Simulation summary

According to PBE+U, V3TlO7 (P21/m) has a volume of 12.6 Å³ per atom.
At the PBE level, LaYAl2O6 (P-3m1) (on the lattice of LaYSc2O6) shows a mean electron mass of 0.37 electron masses.
According to PBE, ordered In0.5Ga0.5As (Cm) (Cm order with 44% unlike pairs) has a volume of 26.7 Å³ per atom.
At the PBE level, ZnGeO3 (C2/c) (+2.4% uniaxial strain along [001]) shows a volume of 12.8 Å³ per atom.
At the PBE+U level, Ba3Ta2VO9 (P-3m1) shows a volume of 14.1 Å³ per atom.
According to PBEsol, an isolated sheet of copper(II) selenide (CuSe) has a density of states within about 0.2 eV of the Fermi level of 0.628 states/eV per atom.
At the LDA (VWN) level, PdFe5 (P-6m2) (on the lattice of PdNi5) shows a density of states within about 0.2 eV of the Fermi level of 1.765 states/eV per atom, a spin polarisation near the Fermi level of -24.81 % and a largest spin moment on one atom of 2.534 μB.
According to HSE03, AlN (Fm-3m) has a computed smallest direct gap of 6.818 eV. In experiments on AlN (F-43m), the smallest direct gap is 5.93 eV (film, spectroscopic ellipsometry).
At the PW91 level, rock-salt PbTe (Fm-3m) (+0.5% uniaxial strain along [001]) shows an energy relative to the unstrained cell of 0.250 meV/atom and a uniaxial stress, positive in tension of 0.516 GPa.
At the CHGNet 0.3.0 (machine-learned potential) level, ZrN (P63/mmc) (-0.5% biaxial strain in the (0001) plane) shows a lowest optical phonon at the zone centre (negative if imaginary) of 105.0 cm⁻¹.
According to LDA, Ca3ZnO4 (Pm-3m) (remark: without LO-TO splitting) has a top optical phonon of 434 cm⁻¹.
At the PET-MAD-S 1.6 (machine-learned potential) level, ZrTaVSi6 (P2) (-0.75% uniaxial strain along [010]) shows an energy relative to the unstrained cell of 0.896 meV/atom and a uniaxial stress, positive in tension of -2.656 GPa.